DFT results

1. Ca4PbTeSe4 [I4/m]: r²SCAN (remark: without LO-TO splitting) highest optical phonon frequency at Γ 198 1/cm
2. Al2BiAsTe4 [P2/m]: PET-OMAD-S (machine-learned potential) (remark: without LO-TO splitting) highest optical phonon frequency at Γ 236 1/cm
3. K3Na6As2P [Immm]: PBEsol (remark: without LO-TO splitting) highest optical phonon frequency at Γ 205 1/cm
4. BaNi2P2 [I4/mmm], (001) plane strained biaxially by +1.2%: PBEsol (remark: without LO-TO splitting) highest optical phonon frequency at Γ 339 1/cm
5. silicon disulfide [P3_221], at p = 1.5 GPa: PBEsol (remark: without LO-TO splitting) highest optical phonon frequency at Γ 542 1/cm; vs observed: SiS2 (bulk chain structure of edge-sharing tetrahedra, Ibam) at ambient pressure: highest zone-centre phonon = 630 cm⁻¹ (Raman)
6. tetragonal lanthanum vanadate, at p = 1.5 GPa: r²SCAN (remark: without LO-TO splitting) highest optical phonon frequency at Γ 893 1/cm; vs observed: LaVO4 (P21/c) at ambient pressure: highest zone-centre phonon = 882 cm⁻¹ (single crystal, polarized Raman)
7. Al4NAs2Sb [I-4], on the lattice of Ga4NAs2Sb: BEEF-vdW (remark: without LO-TO splitting) highest optical phonon frequency at Γ 498 1/cm
8. InAlB2P4 [Pmm2]: HSE06 (remark: without LO-TO splitting) highest optical phonon frequency at Γ 677 1/cm